First-principles data

compound & symmetry & case & theory & result & experimental value \\
\hline
hexagonal LiO & P63/mmc & -0.8% biaxial strain in the (10-10) plane & DFT-r2SCAN & V/N 8 Å³/atom & unstrained LiO (P63/mmc): volume = 8.47 Å³/atom (diffraction) \\
K2Na2HfTe4 & C222 & - & DFT-r2SCAN & direction-averaged hole mass m_h (harmonic mean) 0.943 m_e & - \\